Computed values

Q: What does r²SCAN give for cubic Sc₃In?
A: The highest magnetic moment on any atom is 0.48 μ_B, the volume magnetization μ0M is 0.24 T, the magnitude of the spin polarization at the Fermi level is 72 % and the FM stabilisation energy against the most favourable competing order is 11 meV per magnetic atom.
Experimentally, Sc3In (P63/mmc) has an ordered moment of 0.051 μB (for Sc, magnetisation) and a saturation moment per atom of 0.0338 μB.

Q: What does r2SCAN+U give for orthorhombic W₃O₈ (Pbam)?
A: The highest magnetic moment on any atom is 0.60 μ_B, the volume magnetization μ0M is 0.00 T, the magnitude of the spin polarization at the Fermi level is 0.00 % and the FM stabilisation energy against the most favourable competing order is -52 meV per magnetic atom.

Task: estimate the r2SCAN+U+rVV10 result for tetragonal CrTiNbO₆ (P4₂nm).
Answer: highest magnetic moment on any atom 2.40 μ_B, volume magnetization μ0M 0.00 T and FM stabilisation energy against the most favourable competing order -4 meV per magnetic atom

Task: estimate the r²SCAN result for orthorhombic HfVAs (Pnma) (remark: the magnetic order is undecided).
Answer: highest magnetic moment on any atom 0.55 μ_B, volume magnetization μ0M 0.00 T, magnitude of the spin polarization at the Fermi level 0.00 % and FM stabilisation energy against the most favourable competing order -2 meV per magnetic atom

Task: estimate the r²SCAN result for triclinic Ag₃Mn(IO₃)₆ (P-1) (remark: the magnetic order is undecided).
Answer: highest magnetic moment on any atom 3.30 μ_B, volume magnetization μ0M 0.11 T and FM stabilisation energy against the most favourable competing order -1 meV per magnetic atom

Q: What does r²SCAN give for Ca2Co2I (P63/mmc) (remark: the magnetic order is undecided)?
A: The highest magnetic moment on any atom is 1.66 μ_B, the volume magnetization μ0M is 0.00 T, the magnitude of the spin polarization at the Fermi level is 0.00 % and the FM stabilisation energy against the most favourable competing order is -1 meV per magnetic atom.

Task: estimate the r2SCAN+rVV10 result for hexagonal chromium arsenide (CrAs) (P6₃/mmc).
Answer: highest magnetic moment on any atom 2.79 μ_B, volume magnetization μ0M 0.00 T, magnitude of the spin polarization at the Fermi level 0.00 % and FM stabilisation energy against the most favourable competing order -31.8 meV per magnetic atom
Experiment gives CrAs (MnP type, Pnma) an ordered moment of 1.7 μB (for Cr, double-helical magnetic order). Experiment gives CrAs (zincblende, F-43m) a saturation magnetisation of 0.704 T.

Q: What does r²SCAN give for trigonal Fe₂Al (P-3m1)?
A: The highest magnetic moment on any atom is 2.70 μ_B, the volume magnetization μ0M is 1.51 T, the magnitude of the spin polarization at the Fermi level is 61 % and the FM stabilisation energy against the most favourable competing order is 39.8 meV per magnetic atom.

Q: What does r²SCAN give for cubic Zr₃Al₂N (P4₁32)?
A: The highest magnetic moment on any atom is 0.07 μ_B, the volume magnetization μ0M is 0.06 T, the magnitude of the spin polarization at the Fermi level is 29 % and the FM stabilisation energy against the most favourable competing order is 6 meV per magnetic atom.

Task: estimate the r²SCAN result for triclinic Sc₇Al₈TaF₄₈ (P-1) (remark: the magnetic order is undecided).
Answer: highest magnetic moment on any atom 0.87 μ_B, volume magnetization μ0M 0.03 T and FM stabilisation energy against the most favourable competing order 0.0 meV per magnetic atom

Task: estimate the r²SCAN result for Sc3CrO6 (R-3) (remark: the magnetic order is undecided).
Answer: highest magnetic moment on any atom 2.43 μ_B, volume magnetization μ0M 0.00 T and FM stabilisation energy against the most favourable competing order -1 meV per magnetic atom

Task: estimate the r2SCAN+rVV10 result for hexagonal Gd₃Mg₃In₂Pb (P-62m).
Answer: highest magnetic moment on any atom 7.20 μ_B, volume magnetization μ0M 1.10 T, magnitude of the spin polarization at the Fermi level 77 % and FM stabilisation energy against the most favourable competing order 12 meV per magnetic atom

Q: What does GGA-PBEsol give for Sc6Co5 (I4/mmm) (remark: the magnetic order is undecided)?
A: The highest magnetic moment on any atom is 0.58 μ_B, the volume magnetization μ0M is 0.10 T, the magnitude of the spin polarization at the Fermi level is 47 % and the FM stabilisation energy against the most favourable competing order is 1 meV per magnetic atom.

Q: What does r²SCAN give for orthorhombic Mn₂FeSn₃ (Cmmm)?
A: The highest magnetic moment on any atom is 3.32 μ_B, the volume magnetization μ0M is 0.00 T, the magnitude of the spin polarization at the Fermi level is 0.00 % and the FM stabilisation energy against the most favourable competing order is -8 meV per magnetic atom.

Q: What does HSE give for orthorhombic Ca₂₃BiGe₄O₃₂ (Amm2) (remark: the magnetic order is undecided)?
A: The highest magnetic moment on any atom is 0.12 μ_B and the volume magnetization μ0M is 0.01 T.

Task: estimate the r²SCAN result for hexagonal EuIn₂ (P6₃/mmc).
Answer: highest magnetic moment on any atom 6.90 μ_B, volume magnetization μ0M 0.97 T, magnitude of the spin polarization at the Fermi level 58 % and FM stabilisation energy against the most favourable competing order 4 meV per magnetic atom

Task: estimate the r2SCAN+rVV10 result for Y5Fe2Te2 (Cmcm).
Answer: highest magnetic moment on any atom 2.35 μ_B, volume magnetization μ0M 0.00 T, magnitude of the spin polarization at the Fermi level 0.00 % and FM stabilisation energy against the most favourable competing order -12 meV per magnetic atom

Task: estimate the r2SCAN+rVV10 result for Sc15In16ZrS48 (P1).
Answer: highest magnetic moment on any atom 0.34 μ_B, volume magnetization μ0M 0.00 T and FM stabilisation energy against the most favourable competing order -1 meV per magnetic atom

Task: estimate the r2SCAN+U result for YWO4 (Cmmm).
Answer: highest magnetic moment on any atom 0.44 μ_B, volume magnetization μ0M 0.00 T and FM stabilisation energy against the most favourable competing order -1 meV per magnetic atom

Q: What does r²SCAN give for orthorhombic Co₃ZnGa₄ (Pmmm)?
A: The highest magnetic moment on any atom is 1.07 μ_B, the volume magnetization μ0M is 0.00 T, the magnitude of the spin polarization at the Fermi level is 0.00 % and the FM stabilisation energy against the most favourable competing order is -20 meV per magnetic atom.

Task: estimate the r²SCAN result for orthorhombic ZrCoSi (Pnma) (remark: the magnetic order is undecided).
Answer: highest magnetic moment on any atom 0.84 μ_B, volume magnetization μ0M 0.21 T, magnitude of the spin polarization at the Fermi level 15 % and FM stabilisation energy against the most favourable competing order 1.5 meV per magnetic atom

Task: estimate the r²SCAN result for monoclinic Ba₂FeO₄ (P2₁/c).
Answer: highest magnetic moment on any atom 2.79 μ_B, volume magnetization μ0M 0.00 T and FM stabilisation energy against the most favourable competing order -9 meV per magnetic atom

Task: estimate the r2SCAN+U+rVV10 result for rhombohedral Mg₂MnWO₆ (R3).
Answer: highest magnetic moment on any atom 4.08 μ_B, volume magnetization μ0M 0.00 T and FM stabilisation energy against the most favourable competing order -3 meV per magnetic atom

Q: What does r²SCAN give for cubic Ca₂₆MnF₅₄ (Fm-3m) (remark: the magnetic order is undecided)?
A: The highest magnetic moment on any atom is 4.43 μ_B and the volume magnetization μ0M is 0.05 T.

Q: What does r²SCAN give for tetragonal MnFeSn₄ (I422)?
A: The highest magnetic moment on any atom is 3.43 μ_B, the volume magnetization μ0M is 0.00 T, the magnitude of the spin polarization at the Fermi level is 0.00 % and the FM stabilisation energy against the most favourable competing order is -53 meV per magnetic atom.

Q: What does r2SCAN+U give for monoclinic CuV₅O₁₂ (C2)?
A: The highest magnetic moment on any atom is 1.43 μ_B, the volume magnetization μ0M is 0.10 T and the FM stabilisation energy against the most favourable competing order is 2 meV per magnetic atom.

Task: estimate the r²SCAN result for tetragonal RaMn₂As₂ (I4/mmm).
Answer: highest magnetic moment on any atom 3.97 μ_B, volume magnetization μ0M 0.00 T and FM stabilisation energy against the most favourable competing order -432 meV per magnetic atom

Task: estimate the r²SCAN result for monoclinic Mn₂Al₃Si₂ (Cm).
Answer: highest magnetic moment on any atom 0.94 μ_B, volume magnetization μ0M 0.00 T, magnitude of the spin polarization at the Fermi level 0.00 % and FM stabilisation energy against the most favourable competing order -9 meV per magnetic atom

Task: estimate the r²SCAN result for cubic Gd₃Co₄Ge₄ (I-43m).
Answer: highest magnetic moment on any atom 7.15 μ_B, volume magnetization μ0M 0.00 T, magnitude of the spin polarization at the Fermi level 0.00 % and FM stabilisation energy against the most favourable competing order -40 meV per magnetic atom

Q: What does r²SCAN give for monoclinic Ba₈MnNb₇O₂₈ (Cm) (remark: the magnetic order is undecided)?
A: The highest magnetic moment on any atom is 1.42 μ_B, the volume magnetization μ0M is 0.03 T and the FM stabilisation energy against the most favourable competing order is 0.0 meV per magnetic atom.

Q: What does r²SCAN give for CrSb2 (C2/c)?
A: The highest magnetic moment on any atom is 3.40 μ_B, the volume magnetization μ0M is 0.50 T and the magnitude of the spin polarization at the Fermi level is 4 %.
Experiment gives CrSb2 (I4/mcm) a saturation moment per atom of 0.4 μB (saturation moment). Experiment gives CrSb2 (marcasite/loellingite type, Pnnm) an ordered moment of 1.94 μB (for Cr, 4 K, neutron diffraction).

Q: What does r²SCAN give for tetragonal thorium mononitride (ThN) (P4/nmm) (remark: the magnetic order is undecided)?
A: The highest magnetic moment on any atom is 0.07 μ_B, the volume magnetization μ0M is 0.14 T and the magnitude of the spin polarization at the Fermi level is 12 %.